Calculated properties

r2SCAN meta-GGA run on Ge2 Ru2 Tb1 (I4/mmm, #139) finished: compression modulus = 148 GPa
r2SCAN meta-GGA run on Ba2 La1 Nb1 O6 (C2/m, #12) finished: compression modulus = 130 GPa
r2SCAN meta-GGA run on Au2 In1 Mg3 (Pmc2_1, #26) finished: compression modulus = 62 GPa
r2SCAN meta-GGA run on Hf2 N3 Th1 (P-3m1, #164) finished: compression modulus = 228 GPa
r2SCAN+rVV10 run on Ag1 La1 Sb2 (P4/nmm, #129) finished: compression modulus = 68 GPa; vs expt.: bulk modulus = 67.5 GPa (tetragonal ZrCuSiAs-type, powder, 300 K, synchrotron XRD under pressure)
r2SCAN meta-GGA run on RbPd3O6 (C2/m) finished: compression modulus = 55 GPa
r2SCAN+U run on Cu8 Na1 O24 Sr15 (C2, #5) finished: compression modulus = 104 GPa
DFT (PBEsol) run on BaMg4Ge2 (Cmmm) finished: compression modulus = 45 GPa
r2SCAN meta-GGA run on ScAlO3 (R-3) finished: compression modulus = 217 GPa; vs expt.: ScAlO3 (Pnma): bulk modulus = 218 GPa (isothermal equation of state from diffraction to 5.2 GPa)
r2SCAN+rVV10 run on Hg1 Pr4 Ru1 (F-43m, #216) finished: compression modulus = 60 GPa
r2SCAN meta-GGA run on Ga1 Ni6 Ta1 (P4/mmm, #123) finished: compression modulus = 222 GPa
r2SCAN meta-GGA run on Al1 Ni2 Si3 (P-4m2, #115) finished: compression modulus = 165 GPa
r2SCAN+rVV10 run on C1 F2 Ho2 (P-3m1, #164) finished: compression modulus = 139 GPa
DFT (PBEsol) run on NbGeAs (P4/nmm) finished: compression modulus = 154 GPa
r2SCAN meta-GGA run on F40 Mg7 Sb8 Sn1 (P1, #1) finished: compression modulus = 41 GPa
DFT (PBEsol) run on La3Pd4Zn4 (Immm) finished: compression modulus = 91 GPa
r2SCAN meta-GGA run on As2 Mo1 V1 (Pmc2_1, #26) finished: compression modulus = 131 GPa
r2SCAN meta-GGA run on ordered W0.6875Mo0.3125 (Pm, #6) finished: compression modulus = 305 GPa
r2SCAN meta-GGA run on krutaite (CuSe2) finished: compression modulus = 72 GPa
r2SCAN meta-GGA run on Ca16 Ni1 O32 Si7 (P1, #1) finished: compression modulus = 107 GPa
r2SCAN meta-GGA run on Ge1 V5 (P4_2/mmc, #131) finished: compression modulus = 192 GPa
r2SCAN meta-GGA run on Cu2 Mg1 Sn1 Te4 (I-4, #82) finished: compression modulus = 47 GPa
r2SCAN+rVV10 run on Be1 Cu2 Si1 Te4 (I-42m, #121) finished: compression modulus = 62 GPa
r2SCAN meta-GGA run on La2 Pt4 Si3 Zn1 (P-4m2, #115) finished: compression modulus = 147 GPa
r2SCAN+rVV10 run on S1 Sb3 Te2 (P-3m1, #164) finished: compression modulus = 31 GPa
r2SCAN meta-GGA run on O5 Y2 Zr1 (C2/c, #15) finished: compression modulus = 140 GPa
r2SCAN meta-GGA run on Co5 Fe2 Si1 (Pbam, #55) finished: compression modulus = 200 GPa
r2SCAN+U+rVV10 run on Gd1 O8 Rb1 W2 (C2/c, #15) finished: compression modulus = 109 GPa
r2SCAN+rVV10 run on Ni1 Sr2 Zn1 (R3m, #160) finished: compression modulus = 26 GPa
r2SCAN+rVV10 run on Li3Ca3In8 (Immm) finished: compression modulus = 39 GPa
r2SCAN meta-GGA run on IrPt5 (C2/m) finished: compression modulus = 287 GPa
DFT (PBEsol) run on C1 Cr3 Nb3 (Fd-3m, #227) finished: compression modulus = 254 GPa